Simulation summary

1. Cu3P2O8 (R3), As substituting for P (site 1 of 2), 1 in 4: r2SCAN+D3(BJ) (remark: not the ground state) total magnetic moment per cell 6 μ_B, largest local spin magnetic moment μ$_{spin}$ 0.699 μ_B
2. Hf$_{6}$C$_{5}$O (010) surface (C2/m), 9.8 Å film: r2SCAN+D3(BJ)-ATM surface energy per unit area 4.6 J/m2
3. Zr$_{3}$Au$_{2}$Zn$_{4}$, (001) surface slab, about 14 Å thick ({10-11} on the underlying hexagonal axes), with Hg for the outermost Zn: DFT (PBEsol) ⟨d$_{NN}$⟩ 2.685 Å, thickness d from the bottommost to the topmost atom 12.90 Å, substituent–host NN distance in the slab 2.785 Å
4. Ti$_{2}$WCu$_{4}$Al (010) surface (P2$_{1}$/m), 6.7 Å film: HSE06 hybrid DFT WF 3.8 eV
5. Sr$_{5}$AgZn$_{4}$ (110) surface (P4/mmm), 8.1 Å film: r2SCAN meta-GGA ⟨d$_{NN}$⟩ 3.273 Å, distance between the top and bottom atomic planes of the slab 5.510 Å, minimum distance between any two atoms 3.172 Å
6. CaZnOS (11$\bar{2}$0) surface (P6$_{3}$mc), 3.7 Å film: r2SCAN+D3(BJ)-ATM E$_{vac}$ − E$_{CBM}$ 2.1 eV
7. PtAu (001) surface (P4/nmm), 8.1 Å film: WC electronic DOS in a window of about ±0.2 eV centered on the Fermi energy 1.112 states/eV per atom
8. AuGaTe$_{2}$ (P1), neutral Au antisite on the Ga site (next to 1 Au and 4 Te), 32-atom cell: r2SCAN+D3(BJ) calculated largest eigenvalue gap in the neighborhood of the Fermi level 0.446 eV, calculated gap between the highest occupied and lowest unoccupied levels 0.074 eV
9. La$_{2}$AgP$_{2}$O (C2/m): DFT (PBEsol) (remark: doubtful: the gap is so narrow that the bands may be crossed or inverted) calculated smallest direct gap 0.179 eV
10. Ga5PSb4 (I-4), neutral Ga-on-P antisite, 40-atom cell, from the pure elements: PET-OMat-S (machine-learned potential) formation energy E$_{f}$ 1.4 eV
11. Sr$_{2}$IrO$_{4}$ (I4/mmm): r2SCAN meta-GGA unit-cell parameter a 3.930 Å, c lattice constant 12.67 Å, mass per unit volume 7.321 g cm⁻³, ⟨d$_{NN}$⟩ 2.125 Å, mean separation ⟨d⟩ between strontium and its 9 closest neighbors 2.707 Å [experiment: a = 3.89, c = 12.92 Å (K2MgF4 type)]
12. Zn$_{4}$SnGeO$_{8}$ (C2/m), neutral O vacancy (next to 1 Ge and 3 Zn), 28-atom cell, from the pure elements: DFT (PBEsol) formation energy E$_{f}$ 4.1 eV
13. K$_{2}$NbCl$_{6}$ (0001) surface (P$\bar{3}$m1), 11.3 Å film: DFT-LDA (remark: doubtful: it includes the strain energy of another functional's geometry) surface energy per unit area 0.1 J/m2
14. La$_{3}$Pd$_{2}$Sn$_{4}$ (C2/m): PET-OMat-S (machine-learned potential) Voigt–Reuss–Hill shear modulus 21.42 GPa, isotropic Young's modulus in the Voigt–Reuss–Hill (VRH) scheme 57.90 GPa, Poisson's ratio (Hill) 0.351, polycrystalline longitudinal sound velocity 3.505 km s⁻¹, S-wave velocity of the polycrystalline material 1.677 km s⁻¹, elastic Debye temperature θ$_{D}$ 187.7 K
15. ScZr$_{3}$Zn$_{8}$ (P3m1), neutral Zn antisite on the Zr site (next to 3 Sc, 12 Zn and 1 Zr), 36-atom cell, from the pure elements: DFT-LDA (remark: doubtful: it includes the strain energy of another functional's geometry) formation energy E$_{f}$ 0.4 eV
16. Cs$_{2}$PbCl$_{2}$Br$_{2}$ (100) surface (I4/mmm), 14.0 Å film: HSE06 hybrid DFT valence band maximum below the vacuum level 5.8 eV
17. Cr$_{2}$Si$_{2}$O$_{7}$ (C2/m): HSE06 hybrid DFT (remark: not the ground state) calculated largest eigenvalue gap in the neighborhood of the Fermi level 4.072 eV, calculated gap between the highest occupied and lowest unoccupied levels 4.072 eV, largest local spin magnetic moment μ$_{spin}$ 2.883 μ_B
18. ZrS$_{2}$ (R$\bar{3}$m), 2D form, 5 layers: r2SCAN+D3(BJ) hole effective mass m$_{h}$* harmonically averaged over directions 1.984 m₀
19. In3P2Sb (Cm), Pb substituting for In (site 6 of 6), 1 in 18: r2SCAN meta-GGA unit-cell parameter a 14.41 Å, unit cell dimension b 4.344 Å, c lattice constant 12.30 Å, average distance from the impurity site to the 4 nearest atoms 2.817 Å, ΔV$_{atom}$/V$_{atom}$ 1.064 %
20. Cu$_{2}$O (Pn$\bar{3}$m), Na incorporated on the Cu sublattice, 1 in 16: DD-RSH-CAM calculated largest eigenvalue gap in the neighborhood of the Fermi level 2.341 eV, calculated gap between the highest occupied and lowest unoccupied levels 2.341 eV [experiment: undoped Cu2O (cuprite, cubic Pn-3m): optical gap 2.0 eV (single crystal, 300 K, Cu K-edge RIXS)]
21. Cs$_{2}$VCl$_{4}$Br$_{2}$ (I4/mmm), Sr incorporated on the Cs sublattice, 1 in 8: vdW-DF electronic DOS in a window of about ±0.4 eV centered on the Fermi energy 0.387 states/eV per atom, degree of spin polarisation around E$_{F}$ 99.50 %, total magnetic moment per cell 5 μ_B, largest local spin magnetic moment μ$_{spin}$ 1.496 μ_B
22. Zr4FeCu3 (P4/mmm): DFT (PBEsol) K$_{0}$ 135 GPa
23. RhSbS3, Ir substituting for Rh in a sheet, 1 in 8: HSE06+SOC valence band maximum below the vacuum level 5.6 eV
24. CdZn$_{2}$Te$_{3}$ (010) surface (Imm2), 19.7 Å film: DFT (PBEsol) surface energy per unit area 0.3 J/m2